Simulation summary

silver thioaluminate in Pna2_1, at 6 GPa by DD-RSH-CAM -> calculated smallest direct gap 4.217 eV [measured: AgAlS2 (I-42d) at ambient pressure: band gap 3.13 eV (single crystal, room-temperature gap)]
Cd2Sn2P3Sb in C2, +4.5% biaxial strain in the (010) plane by mBJ -> calculated smallest direct gap 0.419 eV
In4AlP4As in Imm2, +1.5% biaxial strain in the (010) plane by r²SCANh -> calculated smallest direct gap 1.557 eV, energy relative to the unstrained cell 4.992 meV/atom, mean in-plane stress, positive in tension 2.111 GPa
Bi2OSe2 in C2/m by HSE06+D3(BJ) -> calculated smallest direct gap 1.340 eV
Cd2Zn2SeS3 in C2 by HSE06 hybrid DFT -> calculated smallest direct gap 2.336 eV
PMCA copper zinc tin sulphide, -2.4% biaxial strain in the (001) plane by HSEsol -> calculated smallest direct gap 1.228 eV, energy relative to the unstrained cell 6.760 meV/atom, mean in-plane stress, positive in tension -2.444 GPa
Pb5SnS4Se2 in P-3m1 by LC-ωPBE -> calculated smallest direct gap 4.309 eV
elpasolite Cs2KInF6 in Fm-3m by DFT-LDA -> calculated smallest direct gap 6.018 eV
CdSn2I6 in C2/m, +0.5% uniaxial strain along [100] by HSE06 hybrid DFT -> calculated smallest direct gap 2.572 eV
half-Heusler ScPtSb by r2SCAN meta-GGA -> calculated smallest direct gap 1.043 eV
BeCd3TeS3 in R3m by GW (G₀W₀@r²SCAN) -> calculated smallest direct gap 2.258 eV
Sr4Se2BrCl3 in Cm, on the lattice of Sr4Te2BrCl3 by HSE06 hybrid DFT -> calculated smallest direct gap 4.138 eV
GaAl3P2As2 in Pmm2 by r²SCAN50 -> calculated smallest direct gap 4.186 eV
In2Ga5Sb4As3 in Cm by HSEsol -> calculated smallest direct gap 0.566 eV, hole mass (harmonic mean over directions) 0.087 m_e
ZnHgTe2 in P3m1 by PBE0 -> calculated smallest direct gap 1.286 eV
lead(II) zirconate in Ima2 by optB88-vdW -> calculated smallest direct gap 2.338 eV